Simulation summary

YCoF₆ (space group R3̄)
functional: PBEsol
average volume per atom: 15.4 A^3/atom

GaTaO4 (space group P21212)
functional: r2SCAN
average volume per atom: 10.8 A^3/atom

BiSbSe₃ (space group P2₁/m)
functional: PBEsol
average volume per atom: 29.3 A^3/atom

GaAl₄N₅ (space group I4/m), uniaxial strain ε = -3% along [100]
functional: PBEsol
average volume per atom: 8.4 A^3/atom

Hf4Fe3Ir (space group P4/mmm)
functional: HSE06
remark: doubtful
average volume per atom: 17.3 A^3/atom

Fe4Pt3Pd2 (space group C2/m)
functional: EAM (force field)
average volume per atom: 13.1 A^3/atom

Hf₂TiS₆ (space group P3̄1m)
functional: optPBE-vdW
average volume per atom: 22.1 A^3/atom

Co₄Pd₃Ni₃ (space group P3m1)
functional: PBEsol
average volume per atom: 11.9 A^3/atom

NbP₂ (space group C2/m), -3% biaxial strain parallel to (010)
functional: vdW-DF
average volume per atom: 16.2 A^3/atom

Ca₂Ag₂GaSn₃ (space group Cm), external pressure of 0.5 GPa
functional: SOGGA
average volume per atom: 22.6 A^3/atom

wurtzite BeO (space group P6₃mc)
functional: r2SCAN
average volume per atom: 6.9 A^3/atom
measured: volume 6.90 Å³/atom (diffraction)

Nb₃CrAl₂B₂ (space group P3m1)
functional: HSE06
average volume per atom: 14.1 A^3/atom

NiVO4 (space group Imma), +1.2% biaxial strain in the (001) plane
functional: PBEsol
remark: doubtful
average volume per atom: 9.4 A^3/atom

Ag₂CdSiSTe₃ (space group P1), ordered P1 structure with 67% unlike-atom pairs
functional: PET-MAD-S 1.6 (machine-learned potential)
average volume per atom: 29.0 A^3/atom

Co₈BC₃ (space group C2/m), ↑↓↑↓ spin stacking of (001) planes
functional: PBEsol
average volume per atom: 8.9 A^3/atom

Fe₃CoPtNi (space group P4mm)
functional: PET-OMat-S (machine-learned potential)
average volume per atom: 12.4 A^3/atom